| Crystal | Symmetry | System | Method | Remark | Result | observed |
|---|---|---|---|---|---|---|
| chalcopyrite-type CuPN2 | - | (001)-plane biaxial strain: -1.2% | HSE | - | onset energy of strong light absorption (abs. coeff. 10/μm) 4.825 eV; reflectance at 589 nm 14.81 %; real part of the complex refractive index at 589 nm 2.251; imaginary part of the refractive index at 589 nm 0.000; real part of the complex refractive index at 193 nm 2.546; imaginary part of the refractive index at 193 nm 0.752 | - |
| Ag5Cu3 | I4mm, no. 107 | - | GGA-PBEsol | - | cell volume per atom 14.7 A^3/atom | - |
| Co2NiAl5 | R-3m, no. 166 | at 1.5 GPa | MEAM (force field) | - | cell volume per atom 14.0 A^3/atom | - |
| Ca2MnBiO6 | C2/m, no. 12 | [010] axis strained uniaxially by -1.6% | HSE | - | calculated band gap Eg 0.00 eV | - |
| HfTiS2Se2 | P-3m1 | -1% biaxial strain in the (0001) plane | MN15-L | - | N(E) within ~0.2 eV of EF 0.182 states/eV per atom | - |
| Ni7Cu2 | C2/m, no. 12 | - | HSE | doubtful: the cell isn't fully relaxed | magnetic moment per atom 0.66 μ_B/atom | - |
| L12 VPd3 | - | all spins aligned parallel | r²SCAN | - | calculated band gap Eg 0.00 eV | - |
| Ti4GaSiC2 | P-6m2 | - | PET-OMat-S (machine-learned potential) | without LO-TO splitting | top zone-centre optical mode 631 cm^-1 | - |
| 1T-TiSeS | P3m1, no. 156 | - | rev-vdW-DF2 | - | cell volume per atom 20.2 A^3/atom | - |
| rock-salt vanadium monocarbide | Fm-3m, no. 225 | - | r²SCAN | - | N(E) within ~0.2 eV of EF 0.543 states/eV per atom; mean carrier speed at the Fermi energy 4.874 10⁵ m/s | - |
| LiZn2ScO4 | Ama2, no. 40 | - | GGA-PBEsol | - | electron band mass 0.42 m_0 | - |
| ordered GeSe0.5Te0.5 | Pmn2_1, no. 31 | (010)-plane biaxial strain: +1.2% | HSE | - | calculated band gap Eg 1.10 eV | - |
| GaAl4As2Sb3 | I-4m2, no. 119 | (001)-plane biaxial strain: -0.5% | HSE | - | unit cell dimension a 4.203 Å; unit cell dimension c 30.00 Å; density 4.340 g/cc; mean nearest-neighbour distance 2.569 Å; d_min(As–first shell) 2.500 Å; longest As–neighbour distance in the first coordination sphere 2.509 Å | - |
| WO3 (tungsten(VI) oxide) | P-42_1m, no. 113 | [001] axis strained uniaxially by -0.8% | PET-OMat-S (machine-learned potential) | doubtful | cell volume per atom 14.3 A^3/atom | unstrained WO3 (P21/c): volume = 13.22 Å³/atom (diffraction) |
| AlTeS | P2_1/c, no. 14 | shear strain of +3% between the [010] and [001] directions | HSE | doubtful | N(E) within ~0.4 eV of EF 0.172 states/eV per atom | - |
| NbAu2 | Fd-3m, no. 227 | - | revTPSS | doubtful: it includes the strain energy of another functional's geometry | ΔEf 0.30 eV/atom | - |
| Nb3Co8Zn | P3m1, no. 156 | - | PET-OMat-S (machine-learned potential) | - | wavenumber of the lowest-lying optical phonon at the Brillouin zone centre (negative if imaginary) 71.48 cm^-1 | - |
| Mg2CaBN3 | P6_3/mmc, no. 194 | - | TM | - | N(E) within ~0.4 eV of EF 0.207 states/eV per atom | - |
| Yb4Bi2O | I4/mmm, no. 139 | - | GGA-PBEsol | - | second-order elastic constant C13 25.38 GPa; second-order elastic constant C33 107.4 GPa; second-order elastic constant C44 25.23 GPa; median optical excitation energy 3.099 eV; νH 0.230; polycrystalline longitudinal sound velocity 3.092 km s⁻¹ | - |
| SrCaSiO4 | Cmcm | - | EV93 | doubtful | harmonic mean of the directional hole effective masses 1.136 m_0 | - |
| SiSe2 | P-3m1 | on the lattice of SiS2 | r2SCAN+D3(BJ) | - | Hill shear modulus 49.60 GPa; Young's modulus E in the Hill approximation 126.7 GPa; second-order elastic constant C11 286.5 GPa; second-order elastic constant C12 81.18 GPa; second-order elastic constant C13 31.73 GPa | - |
| Sc2CuAl3 | P3m1, no. 156 | - | HSE | - | cell volume per atom 18.0 A^3/atom | - |
| Al2S3 (aluminium sulfide) | Cm, no. 8 | fixed Ga2S3 cell | GGA-PBEsol | - | electron band mass 0.48 m_0 | - |
| In2Se5 | Cc, no. 9 | [100] axis strained uniaxially by -1% | r2SCANh | - | calculated band gap Eg 2.00 eV | - |